According to MACE-MPA-0 (machine-learned potential), MnWO₄ (P2/c) has a cell volume per atom of 12 A^3/atom. As measured, it has a volume of 11.58 Å³/atom (diffraction).

According to LDA, the (001) surface of monoclinic LaTaO4 (P21/c) (3.8 Å film) has an average nearest-neighbor distance of 1.949 Å, a separation of the film's two opposite outermost atomic planes of 3.238 Å and a shortest nearest-neighbor distance of 1.807 Å.

According to r²SCAN, a neutral O vacancy defect (Va_O) (site 5 of 8) in Al₂TaVO₈ (Cm) (supercell of 36 atoms) has a cell spin magnetic moment of 2 Bohr magnetons and a maximum site-projected spin moment of 0.688 Bohr magnetons.

According to LDA, a (110)-oriented surface of Fe (Im-3m) (d_slab = 13.6 Å) has an average nearest-neighbor distance of 2.366 Å, a separation of the film's two opposite outermost atomic planes of 11.59 Å and a shortest nearest-neighbor distance of 2.356 Å.